Simulation summary

Task: estimate the DFT-LDA result for SnMnTlKI6 (space group R3).
Answer: V/N 36.5 Å³ per atom

Task: estimate the SCAN+rVV10 result for SnTiScN (space group P-3m1).
Answer: V/N 15.5 Å³ per atom

Task: estimate the DFT (r2SCAN) result for CrVAs2 (space group Pmc21).
Answer: V/N 14.5 Å³ per atom

Q: What does MACE-MPA-0 (machine-learned potential) give for covellite copper(II) sulfide?
A: The V/N is 17.1 Å³ per atom.
Experimentally, it has a volume of 17.01 Å³/atom (diffraction).

Q: What does DFT (PBEsol) give for InAg3 (space group I4/mmm) (uniaxial [001] strain of +1.6%)?
A: The V/N is 17.8 Å³ per atom.
In experiments on unstrained InAg3 (Pm-3m), the volume is 17.79 Å³/atom (diffraction).

Task: estimate the DFT (r2SCAN) result for ordered In2CS0.5Se0.5 (space group I-4).
Answer: V/N 21.4 Å³ per atom

Task: estimate the DFT-LDA result for CH3Cl (space group P21/c) (at a pressure of 4 GPa).
Answer: V/N 8.6 Å³ per atom

Q: What does WC give for NaPbCoH6 (space group F-43m)?
A: The V/N is 10.3 Å³ per atom.

Q: What does DFT (r2SCAN) give for Pd5Os4 (space group I4/mmm)?
A: The V/N is 14.5 Å³ per atom.

Q: What does DFT (r2SCAN) give for Ag2Au5Mg (space group I4/mmm) ((100) plane strained biaxially by -0.75%)?
A: The V/N is 17.3 Å³ per atom.

Task: estimate the PET-OMAD-S (machine-learned potential) result for fcc gold.
Answer: V/N 16.9 Å³ per atom
In experiments on it, the volume is 16.96 Å³/atom (diffraction).

Task: estimate the SevenNet-l3i5 (machine-learned potential) result for NiPtFe (space group Amm2) (remark: doubtful: it relaxed to a cell whose proportions differ from the given one's by over 8%).
Answer: V/N 12.8 Å³ per atom

Q: What does DFT (PBEsol) give for CrMo2W2N5 (space group P3m1) (P3m1-ordered, unlike-pair fraction 9%)?
A: The V/N is 9.6 Å³ per atom.

Task: estimate the DFT (PBEsol) result for MoNi7 (space group Fm-3m).
Answer: V/N 11.0 Å³ per atom

Task: estimate the DFT (PBEsol) result for Al2Co4FeMo (space group R-3m).
Answer: V/N 11.8 Å³ per atom

Task: estimate the DFT (PBEsol) result for AuIn3O6 (space group P-1) (at a pressure of 2 GPa).
Answer: V/N 12.2 Å³ per atom